magnesium iron fluoride (MgFeF6) (R-3, #148); r2SCAN+rVV10; volume 11.5 Å³ per atom
indium monophosphide (InP) (P-6m2, #187); LDA; volume 20.5 Å³ per atom; vs experimental value: InP (F-43m): volume 25.03 Å³/atom (diffraction)
zinc cadmium mercury sulfide (ZnCd2HgS4) (P-42m, #111); WC; volume 23.4 Å³ per atom
Ba2ZrGeO6 (Fm-3m); HSE06; volume 13.1 Å³ per atom
In2B2N2SbAs (Cm, #8); r2SCAN+SOC; volume 16.1 Å³ per atom
SrInAlGe2 (P3m1); HISS; volume 24.8 Å³ per atom
germanium disulphide (GeS2) (P42/nmc, #137); r2SCAN+rVV10; volume 22.2 Å³ per atom; vs experimental value: GeS2 (I-42d): volume 22.88 Å³/atom (diffraction)
aluminum telluride (Al2Te5) (Cmc21, #36), -1% biaxial strain in the (001) plane; PET-OMAD-S+D3(BJ) (machine-learned potential); volume 28.4 Å³ per atom
Ti4SiO (P2/m); vdW-DF2; volume 15.1 Å³ per atom
YNbAl4 intermetallic (F-43m, #216); MACE-MPA-0 (machine-learned potential); volume 17.8 Å³ per atom
AgZn2AlSe2S2 (Fmm2, #42); PET-MAD-S 1.6 (machine-learned potential); volume 22.0 Å³ per atom
Ga5As4Sb (R3m, #160); PBEsol; volume 23.8 Å³ per atom
RhPSe (P213, #198); HISS; volume 16.1 Å³ per atom
titanium niobium silicide (TiNb2Si2) (P4/mbm, #127); r2SCAN-L; volume 15.5 Å³ per atom
SnSe (P21/m); LDA (remark: doubtful); volume 24.8 Å³ per atom; vs experimental value: SnSe (Fm-3m): volume 27.27 Å³/atom (diffraction)
LaHBr2 (R3m, #160); HSE06+D3; volume 26.0 Å³ per atom
BaSi2 (P4332), +1% biaxial strain in the (111) plane; r²SCAN; volume 25.9 Å³ per atom; vs experimental value: unstrained BaSi2 (P-3m1): volume 25.20 Å³/atom (diffraction)
corundum-type V2O3 (R-3c), +2.4% uniaxial strain along [0001]; PBEsol (remark: doubtful); volume 9.4 Å³ per atom; vs experimental value: unstrained V2O3 (R-3c): volume 9.86 Å³/atom (diffraction)
AlGa3P3Sb (P3m1, #156); PET-MAD-S 1.6 (machine-learned potential); volume 22.3 Å³ per atom
bismuth thiobromide (BiSBr) (P21/m, #11); rVV10; volume 31.4 Å³ per atom; vs experimental value: BiSBr (Pnma): volume 26.00 Å³/atom (diffraction)
Nb2Ru intermetallic (I4/mmm, #139); HSE06; volume 16.3 Å³ per atom
gallium aluminum phosphide (Ga3AlP4) (R3m, #160), -1.6% uniaxial strain along [0001]; GFN1-xTB (tight binding); volume 22.0 Å³ per atom
magnesium telluride (MgTe) (R3m, #160), at 1.5 GPa; PBEsol; volume 32.2 Å³ per atom; vs experimental value: MgTe (P63mc) at ambient pressure: volume 32.42 Å³/atom (diffraction)
rock-salt baria, +1% biaxial strain in the (110) plane; HSE06; volume 21.4 Å³ per atom
bismuth selenide chloride (BiSeCl) (P63mc, #186); rVV10; volume 30.2 Å³ per atom
K2BiIO6 (Fm-3m); PBEsol; volume 14.7 Å³ per atom
NaBC (P63/mmc, #194); PBEsol; volume 9.5 Å³ per atom
InAl7N5AsP2 (Pm, #6), -2% uniaxial strain along [010]; HSE06; volume 14.3 Å³ per atom
W2ZnO4 (Fd-3m), -0.75% biaxial strain in the (111) plane; HSE06; volume 10.9 Å³ per atom
MgHg3S2Se2 (R3m, #160); SG4; volume 26.4 Å³ per atom
ScSb3S6 (R-3, #148); LDA; volume 24.4 Å³ per atom
LaHf2Zn3In6 intermetallic (C2/m, #12); PBEsol; volume 20.8 Å³ per atom